First-principles data

| Formula | Symmetry | System | measured | Method | Remark | Result |
|---|---|---|---|---|---|---|
| (PF3)(NH3) | Cm | - | - | r²SCAN+D4 | - | density 1.73 g/cm3 |
| eta-Nb3Ni2Si | - | compare: mixture | - | RPBE | - | volume calculated with the RPBE functional 14.94 Å³/atom; RPBE enthalpy of formation ΔH_f at 0 K -0.394 eV per atom |
| Ac2CuFeO6 | R-3 | - | - | r²SCAN+U | - | density 9.03 g/cm3; energy relative to the most stable decomposition products -8 meV atom⁻¹ |
| monoclinic AgCuBr4 | C2/c, No. 15 | - | - | rev-vdW-DF2 | - | enthalpy of formation -0.25 eV per atom |
| orthorhombic Cr2TiNbO8 | Imm2, No. 44 | - | - | PBE+U | - | maximum local moment m_max 2.33 μ_B; magnetization 0.45 T; energy change from FM to the most stable non-FM ordering 7 meV per magnetic atom |
| trigonal MgAl2Ge2 | P-3m1, No. 164 | - | - | r2SCAN | - | density 3.78 g/cm3; energy relative to the most stable decomposition products -25 meV atom⁻¹; cohesive energy per atom 3.46 eV per atom; Fermi-level density of states 0.09 per eV per atom |
| EuB2OF6 | P1 | - | - | r2SCAN | the magnetic order is undecided | maximum local moment m_max 6.82 μ_B; magnetization 0.73 T; energy change from FM to the most stable non-FM ordering 0.0 meV per magnetic atom |
| orthorhombic VOBr2 | Imm2, No. 44 | - | - | PBE | - | enthalpy of formation -1.42 eV per atom |
| tetragonal MgFe3B8O16 | P-4, No. 81 | - | - | r²SCAN+U | - | density 3.75 g/cm3; energy relative to the most stable decomposition products 60 meV atom⁻¹ |
| orthorhombic Ag2BiCu2Pd2O8 | Fmmm, No. 69 | - | - | r2SCAN | - | magnetic moment per atom 0.16 Bohr magnetons per atom |
| LiAgF4 | C2/c | - | - | r2SCAN | - | enthalpy of formation -1.89 eV per atom |
| hexagonal Hf3Zr2Ge3 | P6_3/mcm, No. 193 | - | - | r2SCAN | - | magnetic moment per atom 0.00 Bohr magnetons per atom |
| orthorhombic KAg2TaSe4 | Ama2, No. 40 | - | - | r²SCAN+rVV10 | - | density 5.35 g/cm3; energy relative to the most stable decomposition products 17 meV atom⁻¹; cohesive energy per atom 4.03 eV per atom |
| KCa2CuO2Cl3 | P4/nmm | - | - | r2SCAN | - | theoretical E_g (direct) 1.20 eV |
| Fe2GeN3 | Cmc21 | double counting: following, kelvin: 600 | - | PBEsol+DMFT at 600 K | - | smaller of the magnetic-ion shares of the valence and conduction band edge states in DMFT, taken as 0 when no gap exists or a wide band sets it 0.0 % |
| NaMn2F6 | P1 | - | - | r²SCAN+U | - | volume 13.4 Å³/atom |
| AlHSe | P21/m | - | - | r2SCAN | - | magnetic moment per atom 0.00 Bohr magnetons per atom |
| rhombohedral CoRhI6 | R3, No. 146 | - | - | r²SCAN+rVV10 | - | enthalpy of formation -0.27 eV per atom |
| tetragonal MgZrF6 | P4_2/m, No. 84 | - | - | r²SCAN+rVV10 | - | volume 10.9 Å³/atom |
| orthorhombic KMn4AsSe3 | Amm2, No. 38 | transition: Néel | - | r²SCAN+rVV10 fit to orders, mean field | - | mean-field Néel temperature T_N from energy mapping 1585 K |
| monoclinic Cu2TiBr6 | C2/m, No. 12 | - | - | HSE06 | - | theoretical E_g (direct) 1.80 eV |
| tetragonal Zr2RhPd | P4/mmm, No. 123 | - | - | r2SCAN | - | density 8.99 g/cm3; energy relative to the most stable decomposition products 90 meV atom⁻¹; cohesive energy per atom 5.92 eV per atom; Fermi-level density of states 0.90 per eV per atom |
| monoclinic Na10Hg2S7 | C2, No. 5 | - | - | r2SCAN | - | enthalpy of formation -1.05 eV per atom |
| cubic KLaAuSb | F-43m, No. 216 | - | - | r²SCAN+rVV10 | - | volume 29.1 Å³/atom |
| tetragonal ZrMnAs2 | I-42d, No. 122 | - | - | r2SCAN | - | maximum local moment m_max 4.14 μ_B; magnetization 0.00 T; energy change from FM to the most stable non-FM ordering -74 meV per magnetic atom |
| cubic perovskite CsCdBr3 | - | - | CsCdBr3 (P63/mmc): optical gap = 4.1 eV (experimental value quoted from earlier work) | HSE06 | - | theoretical E_g (direct) 2.33 eV |
| orthorhombic LuReO2N2 | Cmcm, No. 63 | - | - | PBE | - | enthalpy of formation -1.45 eV per atom |
| Ba2InBSe5 | Pmc21 | - | - | PBE | - | volume 30.9 Å³/atom |
| Y5Fe2O12 | C2/m | - | - | PBE+U | - | maximum local moment m_max 2.61 μ_B; magnetization 0.00 T; energy change from FM to the most stable non-FM ordering -4 meV per magnetic atom |
| orthorhombic Sc3CoC4 | Immm, No. 71 | - | - | PBE | - | shear modulus 122.4 GPa; Young's modulus (Y) 299 GPa |
| Pd5Cl14 | C2/m | - | - | r2SCAN | - | enthalpy of formation -0.56 eV per atom |
| Ba2AuIrO6 | I4/m | - | - | r2SCAN | - | density 8.73 g/cm3; energy relative to the most stable decomposition products 100 meV atom⁻¹; cohesive energy per atom 4.79 eV per atom |